DFT results

formula, symmetry, case, method, remark, result, observed
rubidium hexafluorotantalate, "R-3, No. 148", -, DD-r2SCANH with spin-orbit coupling, -, calculated electronic band gap 12.22 eV, -
monoclinic LiVO3, C2/c, -, r²SCAN, -, net magnetization 0.00 μB per atom, -
Ca2GaSbO6, P21/c, -, r²SCAN, -, calculated electronic band gap 3.28 eV, -
CuLi3O2, "Ibam, No. 72", -, r²SCAN, -, ion-clamped dielectric constant 4.08; lowest optical phonon frequency 153 1/cm; max. Gamma-point phonon frequency (incl. LO/TO splitting) 729 1/cm; vibrational frequency of lithium moving in phase with its own copies 430 1/cm, -
tantalum monosulfide, "P-6m2, No. 187", -, "phonons alone in PBEsol, at 300 K", -, electron mean free path at 300 K 3.7 nm, -
KVO3·H2O, "P1, No. 1", -, r2SCAN+rVV10, -, net magnetization 0.00 μB per atom, -
Hf5Se2S13, "P2_1/m, No. 11", -, "derived from a calculation of effective masses (r2SCAN on HSE06+D3's structure, without spin-orbit coupling)", -, lightest in-plane electron effective mass (r2SCAN) 0.14 m_e; ratio of maximum to minimum in-plane electron effective mass in r2SCAN 10.8, -
KCl3, Pbca, -, r2SCAN+rVV10, -, net magnetization 0.00 μB per atom, -
PtSi2P2, "Cc, No. 9", -, r2SCAN+rVV10, -, V/N 17.0 Å³/atom, -
sodium metasilicate, "Cc, No. 9", -, r2SCAN+rVV10, -, formation energy -2.53 eV/atom, Na2SiO3 (Cmc21): formation enthalpy -1524.4 kJ/mol (crystalline)
VTc, Pm-3m, -, r²SCAN, -, net magnetization 0.00 μB per atom, -
double perovskite TaDyBa2O6, "I4/m, No. 87", -, r²SCAN, 4f levels left out, calculated direct band gap 4.10 eV, -
Li2CdGe, F-43m, (110) surface, r²SCAN, -, E_surf 0.61 J m-2, -
Ca3PtO4, Immm, temperature: 300, "Boltzmann equation in PET-MAD, on a structure that the potential relaxed and DFT didn't", -, "wave-like tunneling fraction of κL at 300 K from the Boltzmann transport equation with a machine learning potential 11 %; fraction of the scattering of heat-carrying phonons arising from four-phonon (4ph) processes at 300 K in a Boltzmann transport calculation with a machine learning interatomic potential (MLIP) 23 %; mean free path above which phonons carry half of the heat at 300 K (Boltzmann transport, machine-learned potential) 4.3 nm", -
K2AgNbO4, Amm2, -, HSE06, -, calculated electronic band gap 3.11 eV, -
InNaRb2O3, "Cmme, No. 67", -, HSE06, -, net magnetization 0.00 μB per atom, -
Ba4P2O, I4mm, -, r2SCAN+rVV10, -, calculated electronic band gap 0.92 eV, -
InMnLi2O4, "P4/mmm, No. 123", -, r²SCAN, -, calculated electronic band gap 0.00 eV, -
Sn2SrBaP2, "P4mm, No. 99", -, r²SCAN, -, net magnetization 0.00 μB per atom, -
Ba4Li3Ge3As2, "Pmm2, No. 25", -, PBEsol, -, V/N 26.6 Å³/atom, -
Sn2AgNaTe4, "R-3m, No. 166", -, r2SCAN+rVV10, -, V/N 28.8 Å³/atom, -
strontium metatantalate, "P-31m, No. 162", -, r2SCAN+rVV10, -, V/N 14.2 Å³/atom, SrTa2O6 (Pnma): volume 13.12 Å³/atom (diffraction)
ScSiTe3, "R-3, No. 148", -, HSE06, -, calculated electronic band gap 1.34 eV, -
indium(III) chloride, "C2/m, No. 12", -, "r2SCAN+rVV10 with independent particles and G0W0's gap, at 230 nm", -, Δn at 230 nm (for hν < direct Eg) 0.029; refractive index n at 230 nm (below the direct band gap) 1.98, -